Simulation summary

Q: What does revTPSS give for Ta3Mo in Immm, No. 71?
A: The density of states within about 0.2 eV of the Fermi level is 0.932 states/eV per atom and the mean Fermi velocity is 4.679 10⁵ m/s.

Q: What does SG4 give for MgSc2Al in Fm-3m, No. 225?
A: The density of states within about 0.2 eV of the Fermi level is 0.659 states/eV per atom and the mean Fermi velocity is 3.149 10⁵ m/s.

Q: What does PBEsol+SOC give for PrNiSi in P4/nmm, No. 129?
A: The density of states within about 0.2 eV of the Fermi level is 2.471 states/eV per atom, the largest spin moment on one atom is 1.918 μB and the largest orbital moment on one atom, in size is 1.463 μB.

Q: What does r2SCAN+rVV10 give for LaIrPt in Imma (on the lattice of LaIrNi)?
A: The density of states within about 0.2 eV of the Fermi level is 0.579 states/eV per atom.

Task: estimate the PBEsol+SOC result for TaMoPt6 in P-6m2, No. 187.
Answer: density of states within about 0.2 eV of the Fermi level 0.555 states/eV per atom

Q: What does PBEsol give for Y2ZnGa in P4/mmm, No. 123?
A: The density of states within about 0.2 eV of the Fermi level is 0.686 states/eV per atom, the mean Fermi velocity is 3.334 10⁵ m/s, the shear modulus (Hill average) is 40.48 GPa, the Young's modulus (Hill average) is 101.9 GPa, the elastic constant C11 is 101.8 GPa and the elastic constant C12 is 52.84 GPa.

Q: What does PBEsol give for Sc4Sb3S in Cmmm, No. 65?
A: The density of states within about 0.2 eV of the Fermi level is 0.349 states/eV per atom, the shear modulus (Hill average) is 44.27 GPa, the Young's modulus (Hill average) is 111.6 GPa, the Poisson's ratio (Hill average) is 0.260, the longitudinal speed of sound in a polycrystal is 5.074 km/s and the transverse speed of sound in a polycrystal is 2.889 km/s.

As measured, unstrained Cu2MnSnS4 (I-42m) has an ordered moment of 4.28 μB (single crystal, for Mn, 2 K, single-crystal neutron diffraction).
Q: What does PBEsol give for stannite Cu2MnSnS4 in I-42m, No. 121 (biaxially strained by +1.5% in the (110) plane, cell otherwise fixed)?
A: The density of states within about 0.2 eV of the Fermi level is 0.153 states/eV per atom, the spin polarisation near the Fermi level is 26.64 %, the largest spin moment on one atom is 3.996 μB, the energy relative to the unstrained cell is 4.552 meV/atom and the mean in-plane stress, positive in tension is 2.411 GPa.

Q: What does PBEsol+D3 give for Cu2SnTe3 in Imm2, No. 44 (-1.6% (001) biaxial strain)?
A: The density of states within about 0.2 eV of the Fermi level is 0.148 states/eV per atom.

Q: What does LDA give for Ta3V2CN4 in P-6m2?
A: The density of states within about 0.2 eV of the Fermi level is 0.416 states/eV per atom.

Q: What does optPBE-vdW give for CrMn2Ni in Fm-3m, No. 225 (+3.6% (001) biaxial strain) (remark: doubtful)?
A: The density of states within about 0.2 eV of the Fermi level is 1.135 states/eV per atom, the mean Fermi velocity is 2.232 10⁵ m/s, the spin polarisation near the Fermi level is -40.62 %, the largest spin moment on one atom is 2.789 μB, the energy relative to the unstrained cell is 9.128 meV/atom and the mean in-plane stress, positive in tension is 4.253 GPa.

Task: estimate the PBEsol result for NiSi in Pmmn, No. 59 (+1.12% shear, axes [001] and [010]).
Answer: density of states within about 0.2 eV of the Fermi level 0.277 states/eV per atom, mean Fermi velocity 5.783 10⁵ m/s, energy relative to the unstrained cell 0.581 meV/atom and shear stress 1.477 GPa